Calculated properties

Cd2Dy [P6/mmm]
functional: r²SCAN
bulk modulus: 62 GPa

CoSi (cobalt monosilicide) [P2_1/c]
functional: r²SCAN
shear modulus: 134 GPa
Young's modulus: 339 GPa
Poisson ratio: 0.26
density: 6.85 g/cm³
hydrostatic bulk modulus: 234 GPa
universal anisotropy index: 0.25
measured: CoSi (P213): bulk modulus 207 GPa; CoSi (cubic, P213): density 6.65 g/cm³

CuYTe2 [P2/m]
functional: HSE06
theoretical least direct gap: 1.16 eV
theoretical band gap with spin-orbit coupling: 0.42 eV
theoretical least direct gap with spin-orbit coupling: 0.89 eV
measured: CuYTe2 (low-temperature trigonal, P-3m1): band gap 0.6 eV (ceramic)

PuAl2Cl8 [C2/c]
functional: r²SCAN+rVV10
distance to the next valence band of its spin: 0.00 eV

Y2Pt3AgGa4 [P-4m2]
functional: r²SCAN
colour CIELAB (L*): 79
colour CIELAB (a*): 5
colour CIELAB (b*): 8
colour CIELAB (C*): 9

Ca(ClO2)2 (calcium chlorite) [Ccce]
functional: r²SCAN+rVV10
quadrupole coupling size (Cl): 109 MHz
highest NQR line (Cl): 56.7 MHz
field gradient Vzz (O): 23.6 ×10²¹ V/m²
field gradient's asymmetry (O): 0.30
quadrupole coupling size (O): 14.6 MHz
highest NQR line (O): 4.30 MHz

NbInF6 [R-3m]
functional: r²SCAN
formation energy: -3.02 eV/atom

ScMnTl2O6 [P1]
functional: HSE06
theoretical band gap: 1.61 eV